At the rev-vdW-DF2 level, VAsO5 in P4/nmm (on the lattice of VPO5) shows a hole eff. mass (directional harmonic avg.) of 1.653 m_0 and a median optical transition energy E_med of 5.902 eV.
At the HISS level, Ca₂NiO₃Br in P4/nmm, tetragonal shows a net magnetic moment μ of 0.14 Bohr magnetons per atom.
At the HSE06 level, chalcopyrite zinc silicon phosphide (-1.6% biaxial strain in the (110) plane) shows a lattice strain perpendicular to the (110) planes of 0.970 %.
According to r2SCAN, Ta2TiSiC4 in P3m1 (P3m1 order with 30% unlike pairs) has a mean atomic volume of 12.9 Å³/atom.
At the PET-MAD-S 1.6 (machine-learned potential) level, RbKGeF6 in P312 shows a formation energy of -2.97 eV per atom.
At the SCAN+rVV10 level, Sr₂TeCl₂ in R3̄m, rhombohedral shows a formation energy of -2.45 eV per atom.
At the HSE06 level, Mg4InSe5 in I4/mmm (remark: doubtful: it includes the strain energy of another functional's geometry) shows a formation energy of -1.19 eV per atom.
At the r²SCAN+rVV10 level, MgAl₂SiO₆ in R3̄, rhombohedral shows a hole eff. mass (directional harmonic avg.) of 1.920 m_0.
According to PBEsol+DMFT, CrPt₅ in Pm, monoclinic has a long-time d-shell moment in the paramagnet (maximum over sites) of 3.327 μB and a largest instantaneous d-electron local moment of 3.611 μB.
According to G0W0+BSE, ScZn₃AlO₆ in R3m, rhombohedral (at 4.5 GPa) has an exciton binding energy (lowest direct state) of 0.569 eV, an energy of the first bright exciton of 3.692 eV and a BSE refractive index at 589 nm of 1.915.
At the r2SCAN level, In₂Ga₄AlSb₇ in R3m, rhombohedral (+4.5% biaxial strain in the (11-20) plane) shows a cell parameter a of 4.558 Å, a cell length c of 79.42 Å, a calculated density of 5.010 g/cm^3, an average nearest-neighbor distance of 2.739 Å, a distance from indium to the closest atom in its first coordination shell of 2.816 Å and a longest In bond length in the first coordination shell of 2.934 Å.
According to PBEsol, V₃Ru₂ in P4/mmm, tetragonal has a cell parameter a of 2.954 Å, a cell length c of 14.90 Å, a calculated density of 9.063 g/cm^3 and an average nearest-neighbor distance of 2.549 Å.
In experiments on C28H16N2 (C2/c) at ambient pressure, the volume is 10.38 Å³/atom (190 K, diffraction). According to HSE06+D3(BJ), C28H16N2 in C2/c (at 6 GPa) has a mean atomic volume of 8.0 Å³/atom.
In experiments on PbSnO3 (Fd-3m) at ambient pressure, the band gap is 2.8 eV (powder, UV-vis diffuse reflectance). According to PBEsol, PbSnO₃ (lead metastannate) in R3̄, rhombohedral (at 10 GPa) has a calculated Eg^dir of 2.264 eV.
According to PET-MAD-S 1.6 (machine-learned potential), cubic hafnium(IV) nitride (+3% biaxial strain in the (110) plane) has a strain energy of 18.46 meV atom⁻¹ and an average in-plane stress (tensile positive) of 8.326 GPa.
According to HSE06, MgPbMn2Te4 in R3m (remark: not the ground state) has a calculated density of 4.870 g/cm^3, an average nearest-neighbor distance of 2.827 Å, a cell parameter a of 4.591 Å, a cell length c of 47.72 Å and a mean Pb-site bond distance (CN = 4) of 3.140 Å.